Calculations on Zr2TaNbSi4 in P2/m (biaxially strained by +1% in the (100) plane) with PBEsol yield a mean atomic volume of 17.8 Å^3/atom. Calculations on Ta3AlC2 in P63/mmc (+2% biaxial strain in the (0001) plane, other dimensions held) with PET-OMAD-S (machine-learned potential) yield a total energy per atom referenced to zero strain of 14.19 meV per atom and an average in-plane stress (tensile positive) of 8.246 GPa. Calculations on Sn2GeSiO8 in Pm (under biaxial strain of +1.5% in the (001) plane, other dimensions fixed) with r2SCAN+rVV10 yield a calculated Eg of 1.43 eV. Calculations on stannite Cu2CoSnSe4 (biaxially strained by -1.2% in the (110) plane) with r²SCAN yield an average DOS within approximately ±0.2 eV of the Fermi level of 0.167 states/eV per atom, a spin polarisation near the Fermi level of 0.00 % and a max. atomic spin moment ms of 2.184 μ_B. Calculations on LiAgIn2 in F-43m with PBEsol yield a ΔHf of -0.14 eV per atom. With GLLB-SC, we obtain for ordered SnS1.25Se0.75 in Cm (biaxially strained by -2.4% in the (001) plane) a calculated min. direct gap of 0.999 eV. As measured, unstrained SnS1.25Se0.75 (alloy, P-3m1) has an optical gap of 1.71 eV (300 K, piezoreflectance). With PBEsol, we obtain for stannite-type Cu2FeSnSe4 a mean atomic volume of 22.2 Å^3/atom. Calculations on Mg2TiGeO6 in R3 (-2.4% biaxial strain in the (10-10) plane) with PBE (remark: doubtful) yield a harmonic average of the effective mass of holes over crystal directions of 1.473 mₑ. Calculations on HT-LiCoO2 (+4.5% [0001] uniaxial strain, lateral dimensions fixed) with r2SCANh yield a calculated min. direct gap of 3.294 eV. With B3LYP, we obtain for BiSbSTe2 in Pm (under biaxial strain of +2.25% in the (001) plane, other dimensions fixed) a calculated Eg of 0.99 eV. Calculations on Ga6AlAs7 in R3m with PET-OMAD-S (machine-learned potential) yield a mean atomic volume of 22.7 Å^3/atom. With WC, we obtain for Fe2CoNi5 in Pmmm (under biaxial strain of -2.4% in the (100) plane, other dimensions fixed) an average DOS within approximately ±0.2 eV of the Fermi level of 0.614 states/eV per atom, a spin polarisation near the Fermi level of -53.81 % and a max. atomic spin moment ms of 2.687 μ_B. With PBEsol, we obtain for elpasolite Cs2LiLaCl6 in Fm-3m (applied [001]–[110] shear of +2.25%) a total energy per atom referenced to zero strain of 0.478 meV per atom and a stress in shear of 0.230 GPa. With PBEsol, we obtain for NiPtAl3 in P3m1 (constrained to the NiCuAl3 lattice) an average distance from each atom to its closest neighbor of 2.403 angstrom and a mean bond length between the Pt site and its 11 nearest neighbours of 2.582 angstrom. Calculations on HfZrS4 in P-3m1 (-1.2% biaxial strain in the (0001) plane) with PBE+D3(BJ) yield a calculated Eg of 0.64 eV. Calculations on Sc3PbC in Pm-3m (biaxially strained by -0.75% in the (001) plane) with PBE yield a calculated density of 6.275 g cm⁻³, an average distance from each atom to its closest neighbor of 2.455 angstrom, a min. Sc–1NN distance of 2.263 angstrom, a d_max from Sc to its first coordination shell of 2.287 angstrom and a (001) out-of-plane strain of 0.296 %.